DFT results

According to GGA-PBEsol, a (11-20)-oriented Ti2CN surface [R-3m] (8.9 Å thick film) has an average DOS within approximately ±0.2 eV of the Fermi level of 0.421 states/eV per atom. According to PW91, N substituting for O (site 1 of 4) in Mg4CdCuO6 [P2/m] (4.17% N) has a theoretical largest gap near EF of 1.643 eV and a theoretical E_gap (HOMO-LUMO) of 0.000 eV. According to r²SCAN, the (010) surface of Na6ZnGe2 [C2/m] (10.4 Å film) has an average DOS within approximately ±0.2 eV of the Fermi level of 0.198 states/eV per atom. At the GGA-PBE level, a (1 0 0)-oriented Fe2CoNi surface [I4/mmm] (7.3 Å thick film) shows an E_surf of 2.38 J/m^2. At the r2SCAN+SOC level, a (0001)-oriented C40 TaSi2 surface (13.2 Å thick film) (remark: doubtful: it includes the strain energy of another functional's geometry) shows an E_surf of 2.51 J/m^2. According to GGA-PBEsol, layered hexagonal AlN has a theoretical minimum vertical band gap of 3.340 eV. Experimentally, AlN (F-43m) has a smallest direct gap of 5.93 eV (film, spectroscopic ellipsometry). At the GGA-PBE level, a (0 1 0)-oriented Ta4V surface [Fmmm] (9.2 Å thick film) shows an average DOS within approximately ±0.2 eV of the Fermi level of 1.319 states/eV per atom. According to GGA-PBE, Sn substituting for Mo in WMoN2 [P63/mmc] (25% Sn) has an avg. dopant–NN distance (6 neighbors) of 2.687 angstrom and a relative change in volume per atom of 7.782 %. At the MACE-MPA-0 (machine-learned potential) level, Pd2Au [Cmcm] shows an enthalpy of formation of -0.06 eV atom⁻¹. According to vdW-DF2, a (0 0 1)-oriented Sc2AlN3 surface [Immm] (4.6 Å thick film) has a vacuum work function of 3.24 eV. According to r²SCAN, the (110) surface of CuPN2 [I-42d] (7.7 Å film) has an electron affinity of 4.05 eV. According to GGA-PBEsol, a (0 0 1)-oriented cubic SiP2 surface (11.4 Å thick film) has an E_surf of 0.72 J/m^2. According to GGA-PBE, scheelite HfGeO4 has a cell parameter a of 4.888 angstrom, a lattice constant c of 10.59 angstrom, a calculated density of 8.269 g cm⁻³, an average distance from each atom to its closest neighbor of 1.851 angstrom and an average bond length from Hf to its 8 closest atoms of 2.203 angstrom. Experiment gives it a = 4.849 Å (scheelite, X-ray diffraction). According to rigid-ion Morse (force field), a (0 1 0)-oriented Li2ZnGeO4 surface [C2/m] (5.8 Å thick film) has an E_surf of 1.71 J/m^2. According to GGA-PBE, the (10-10) surface of Ti [P6/mmm] (9.0 Å film) has an E_surf of 2.09 J/m^2. When Ti (P63/mmc) is measured, the mean surface energy is 1.7 J/m². According to GGA-PBE, ordered Mg0.5Zn0.5O [R-3m] has a theoretical band-gap energy of 2.49 eV. In the lab, Mg0.5Zn0.5O (alloy) shows a band gap of 4.5 eV (film).